DFT (PBEsol) run on Mg4CdZnO6 in P-3m1, +1% uniaxial strain along [11-20] finished: average volume per atom = 10.1 Å^3/atom
PET-OMat-S (machine-learned potential) run on tetragonal Y3V3Tl2C2 in P-4m2, tetragonal finished: average volume per atom = 18.9 Å^3/atom
DFT (r2SCAN) run on hcp Os, +1.5% (0001) biaxial strain finished: average volume per atom = 14.3 Å^3/atom [observed: unstrained Os (P63/mmc): volume = 13.99 Å³/atom (diffraction)]
DFT (PBEsol) run on CoMn in Cmmm, at 6 GPa finished: average volume per atom = 10.5 Å^3/atom
DFT (PBEsol) run on trigonal InAu2As2P in P3m1, trigonal finished: average volume per atom = 23.9 Å^3/atom
DFT (PBEsol) run on orthorhombic Pd2GeIn in C222, orthorhombic, at 7.5 GPa finished: average volume per atom = 16.0 Å^3/atom
PBE+D3(BJ) run on rhombohedral SnBi2S6 in R3, rhombohedral, +1% (0001) biaxial strain finished: average volume per atom = 25.6 Å^3/atom
DFT (PBE) run on rhombohedral ordered Y3Sc0.5In0.5N4 in R-3m, rhombohedral finished: average volume per atom = 14.1 Å^3/atom
rev-vdW-DF2 run on monoclinic ordered W0.25Mo0.75O3 in Pm, monoclinic finished: average volume per atom = 12.7 Å^3/atom
DFT (PBEsol) run on Sc5GaN6 in C2/m finished: average volume per atom = 10.9 Å^3/atom
LAK run on cubic La2ScBiO6 in Fm-3m, cubic finished: average volume per atom = 15.8 Å^3/atom
DFT (r2SCAN) run on NaInW2O8 in P2/c, P2/c order with 100% unlike pairs finished: average volume per atom = 12.1 Å^3/atom [observed: NaInW2O8 (P2/c): volume = 12.27 Å³/atom (diffraction)]
DFT (PBEsol) run on Fe2PdNi in P3m1, at 10 GPa finished: average volume per atom = 11.6 Å^3/atom
DFT (PBE) run on hexagonal Ba3SrNb2O9 in P63/mmc, hexagonal, -1.5% (0001) biaxial strain finished: average volume per atom = 16.7 Å^3/atom [observed: unstrained Ba3SrNb2O9 (P63/mmc): volume = 16.33 Å³/atom (diffraction)]
PET-MAD-S 1.6 (machine-learned potential) run on Ga2AsSb in Ima2 finished: average volume per atom = 25.8 Å^3/atom
MEAM (force field) run on monoclinic Co5Pd3 in Pm, monoclinic, -1% (100) biaxial strain finished: average volume per atom = 12.5 Å^3/atom
MACE-MPA-0 (machine-learned potential) run on orthorhombic MgAg2 in Cmcm, orthorhombic, at 8 GPa finished: average volume per atom = 16.7 Å^3/atom
DFT (PBE) run on tetragonal Sr2RuNbO6 in P4/mmm, tetragonal finished: average volume per atom = 13.0 Å^3/atom
DFT (PBE) run on cubic SnZrO3 in Pm-3m, cubic, at 5 GPa finished: average volume per atom = 14.2 Å^3/atom
PBE+U run on orthorhombic Ca2CoO3F in Cmme, orthorhombic finished: average volume per atom = 12.6 Å^3/atom
rSCAN run on GeSi3O8 in C2/m finished: average volume per atom = 8.1 Å^3/atom
GFN1-xTB (tight binding) run on trigonal ordered In0.5Ga0.5N in P3m1, trigonal, under uniaxial strain of -2% in the [11-20] direction finished: average volume per atom = 14.8 Å^3/atom
MACE-MPA-0 (machine-learned potential) run on orthorhombic NbTi3O8 in Pmm2, orthorhombic finished: average volume per atom = 18.1 Å^3/atom
EAM (force field) run on CoPtNi2 in Pmmm finished: average volume per atom = 11.6 Å^3/atom
PET-OMAD-S+D3(BJ) (machine-learned potential) run on monoclinic ordered GaP0.25As0.75 in Pm, monoclinic, at 2 GPa finished: average volume per atom = 20.8 Å^3/atom
DFT (PBEsol) run on Ge3Hf3N8 in R-3m finished: average volume per atom = 11.6 Å^3/atom
MACE-MPA-0+D3(BJ) (machine-learned potential) run on orthorhombic HfSiO4 in Ima2, orthorhombic finished: average volume per atom = 25.3 Å^3/atom [observed: HfSiO4 (I41/amd): volume = 10.73 Å³/atom (diffraction)]
DFT (PBEsol) run on rutile HfO2 finished: average volume per atom = 12.3 Å^3/atom [observed: HfO2 (P21/c): volume = 11.53 Å³/atom (diffraction)]
PET-OMAD-S (machine-learned potential) run on monoclinic Sn3GeSi8 in Cm, monoclinic, under uniaxial strain of -1% in the [010] direction finished: average volume per atom = 23.3 Å^3/atom
SevenNet-0 (machine-learned potential) run on monoclinic SnGeSi10 in Cm, monoclinic, +2.4% (001) biaxial strain finished: average volume per atom = 22.2 Å^3/atom
PET-OMat-S (machine-learned potential) run on Ga2AlAs3 in Cm, Cm order with 44% unlike pairs finished: average volume per atom = 23.7 Å^3/atom
DFT (r2SCAN) run on CoNi3Ge2Si2 in Pmm2, -3.6% uniaxial strain along [010] finished: average volume per atom = 12.0 Å^3/atom